{"compound": "orthorhombic Rh2Re", "space_group": "Cmcm", "system": "-2% biaxial strain parallel to (010)", "method": "SevenNet-0 (machine-learned potential)", "energy relative to the unstrained cell [meV/atom]": 7.384, "mean in-plane stress, positive in tension [GPa]": -4.145}
{"compound": "orthorhombic Cd2SrO3", "space_group": "Immm", "method": "r2SCAN meta-GGA", "volume [Å³/atom]": 15}
{"compound": "orthorhombic Al2Ag3La", "space_group": "Cmmm", "method": "HISS+SOC", "volume [Å³/atom]": 20, "experimental value": "Al2Ag3La (P6/mmm): volume = 20.21 Å³/atom (diffraction)"}
{"compound": "monoclinic Ni5V", "space_group": "C2/m", "method": "DFT (PBEsol)", "remark": "without LO-TO splitting", "top optical phonon [cm-1]": 285}